DFT results

With PET-MAD-S 1.6 (machine-learned potential), we obtain for PbZn4Se3Te2 (R3m) (remark: without LO-TO splitting) a highest zone-center phonon frequency of 212 cm-1. Calculations on alpha-N (Pa-3) with HSE06+D3 (remark: without LO-TO splitting) yield a highest zone-center phonon frequency of 2557 cm-1. In experiments on it, the highest zone-centre phonon is 2328 cm⁻¹ (Raman). With r2SCAN+D3(BJ), we obtain for HfTi2S6 (P-31m) (remark: without LO-TO splitting) a highest zone-center phonon frequency of 358 cm-1. With PBEsol, we obtain for AgGa3As2Se2 (P-4m2) (remark: without LO-TO splitting) a highest zone-center phonon frequency of 269 cm-1.